Calculated properties

crystal & symmetry & theory & average volume per atom [A^3/atom] & observed \\
\hline
AuCuMg₃RhY₃ & No. 174 & r2SCAN & 21.5 & - \\
Rb3Ce2HoS6 & C2/m & r2SCAN+rVV10 & 28.6 & - \\
NiPb₂Zr₆ & No. 189 & r2SCAN & 22.1 & - \\
half-Heusler RhSbTi & - & r2SCAN & 19.0 & - \\
BF₃Na₂O₄S & No. 2 & r2SCAN & 11.8 & - \\
BiCdISe₂ & No. 12 & r2SCAN+rVV10 & 29.1 & volume = 29.18 Å³/atom (293 K, diffraction) \\
Ir₆Mg₅Zr & No. 65 & r2SCAN & 15.2 & - \\
RbAgTiF6 & P312 & r2SCAN & 18.7 & - \\
Ta4Ir5In & Pmmm & r2SCAN & 16.1 & - \\
Eu3RuO7 & Cmcm & r2SCAN & 13.2 & volume = 13.16 Å³/atom (294 K, diffraction) \\
AtGd₃S₈Si₂ & No. 15 & r2SCAN & 23.2 & - \\
ZnAl2S4 & I-4 & r2SCAN & 20.9 & ZnAl2S4 (Fd-3m): volume = 17.88 Å³/atom (diffraction) \\
B₂LaMn₂ & No. 139 & r2SCAN & 14.6 & - \\
Ca3Pd4As4 & Pmmm & r2SCAN & 20.1 & - \\
Bi₃Cl₂O₄Tl & No. 38 & r2SCAN+rVV10 & 19.5 & - \\
In₁₂Mg₃Sn & No. 123 & r2SCAN & 24.9 & - \\
Ga₃MgSr & No. 63 & r2SCAN & 23.4 & - \\
PdAg2 & C2/m & r2SCAN & 16.4 & - \\
Ag₂PuRb₂Se₄ & No. 12 & r2SCAN+rVV10 & 27.7 & - \\
AgF₆Sr & No. 2 & r2SCAN & 13.0 & - \\
Sr2Tc2Ge2N & C2/m & r2SCAN & 20.3 & - \\
AgGa₂Se₄ & No. 82 & r2SCAN+rVV10 & 24.9 & - \\
AtH₂K & No. 11 & r2SCAN+rVV10 & 29.9 & - \\
C₁₈H₁₆ & No. 14 & r2SCAN+rVV10 & 8.6 & volume = 9.89 Å³/atom (300 K, diffraction) \\
Au₁₁In₉ & No. 12 & r2SCAN & 21.0 & - \\
CP₃Se₃Y₈ & No. 166 & r2SCAN & 24.1 & - \\
Cs2CdH4 & Pnma & r2SCAN & 23.5 & - \\
BO₁₂S₃Y & No. 15 & r2SCAN & 12.4 & - \\
SrGdAgS3 & C2/m & r2SCAN & 23.6 & - \\
RbCdVBr6 & C2 & r2SCAN+U+rVV10 & 33.9 & - \\
C₂₀H₁₄MnO₁₀ & No. 2 & r2SCAN+rVV10 & 9.3 & volume = 9.92 Å³/atom (293 K, diffraction) \\
Ga₃N₃Sc₄Ta₂ & No. 15 & r2SCAN & 14.9 & - \\